Computed values

According to MGGAC, the Gd-Ni-Pd-In compound GdNiPd<sub>3</sub>In [No. 160] has a net spin moment of 1.13 μB per atom.

According to AM05, Cu3Au-type MnPt<sub>3</sub> (spins up-up-down-down) has a net spin moment of 0.00 μB per atom. When MnPt3 (Pm-3m) is measured, the net moment is 1.01 μB/atom (give or take 0.08, on a bulk sample).

At the DFT-PBEsol level, the Ti-Co-Pt compound Ti<sub>5</sub>Co<sub>4</sub>Pt [No. 123] shows a net spin moment of 0.23 μB per atom.

At the SOGGA level, U<sub>2</sub>NBiTe<sub>2</sub> [No. 115] shows a net spin moment of 0.79 μB per atom.

According to DFT (r2SCAN), Y2Co5P2 [P4/mmm] has a net spin moment of 0.14 μB per atom.

According to DFT (r2SCAN), the Ca-Nd-Pd compound Ca₃NdPd₄ [P4/mmm] has a net spin moment of 0.42 μB per atom.

At the DFT-PBEsol level, VSi<sub>7</sub>C<sub>8</sub> [No. 156] shows a net spin moment of 0.03 μB per atom.

At the DFT-PBEsol level, EuSe2 [P4/nmm] shows a net spin moment of 2.11 μB per atom. When EuSe2 (tetragonal, I4/mcm) is measured, the saturation moment per atom is 2.333 μB (single crystal, in a saturating field, 2 K, isothermal magnetisation).

According to r2SCAN+rVV10, MnN2Se2 [P-3m1] has a net spin moment of 0.60 μB per atom.

At the r2SCAN+D3(BJ) level, Sr<sub>2</sub>NiO<sub>2</sub>Br<sub>2</sub> [No. 139] (spins alternating (110) planes) shows a net spin moment of 0.00 μB per atom.

At the DFT (r2SCAN) level, Mn<sub>3</sub>IrRhSe<sub>8</sub> (manganese iridium rhodium selenide) [No. 8] (at 1 GPa) (remark: not the ground state) shows a net spin moment of 0.85 μB per atom.

At the DFT (LDA) level, the Sc-Ru-Co compound Sc<sub>4</sub>RuCo [No. 123] (+1.5% biaxial strain in the (001) plane) shows a net spin moment of 0.00 μB per atom.

At the DFT (r2SCAN) level, Ta<sub>2</sub>MoO<sub>6</sub> (tantalum molybdenum oxide) [No. 162] shows a net spin moment of 0.38 μB per atom.

At the DFT (LDA) level, the Co-Cu compound Co<sub>5</sub>Cu<sub>3</sub> [No. 166] shows a net spin moment of 0.95 μB per atom.

At the hybrid DFT (HSE06) level, the Fe-Pt-Co-Ni compound Fe<sub>2</sub>PtCoNi<sub>4</sub> [No. 123] shows a net spin moment of 1.49 μB per atom.

According to LDA (VWN), Fe2TlTe3 [Cmcm] (spins up-up-down-down) has a net spin moment of 0.00 μB per atom.

According to DFT (r2SCAN), BiTl<sub>2</sub>FeO<sub>6</sub> (bismuth thallium iron oxide) [No. 1] (spins parallel) has a net spin moment of 0.50 μB per atom.

At the r2SCAN+D4 level, C<sub>6</sub>H<sub>8</sub>Cl<sub>6</sub>Cu<sub>2</sub>N<sub>4</sub> [No. 2] (-2.4% biaxial strain in the (001) plane) (remark: not the ground state) shows a net spin moment of 0.08 μB per atom.

According to mBEEF, Ti<sub>3</sub>VS<sub>6</sub> (titanium vanadium sulfide) [No. 148] has a net spin moment of 0.23 μB per atom.

At the TPSS level, MnS<sub>2</sub> (manganese sulfide) [No. 42] shows a net spin moment of 0.99 μB per atom.

According to hybrid DFT (HSE06), the Zn-Ni compound ZnNi<sub>5</sub> [No. 65] (+3% uniaxial strain along [100]) has a net spin moment of 0.57 μB per atom.

According to DFT-PBEsol, the Cr-Au compound CrAu<sub>3</sub> [No. 139] has a net spin moment of 0.00 μB per atom.

According to DFT (r2SCAN), Fe3Co [Immm] (+1.5% biaxial strain in the (010) plane) has a net spin moment of 2.49 μB per atom. When unstrained Fe0.75Co0.25 (alloy, Im-3m) is measured, the saturation moment per atom is 2.45 μB (magnetization).

According to hybrid DFT (HSE06), the Hf-Cr-In compound Hf<sub>3</sub>Cr<sub>2</sub>In<sub>3</sub> [No. 71] (spins alternating (001) planes) has a net spin moment of 0.00 μB per atom.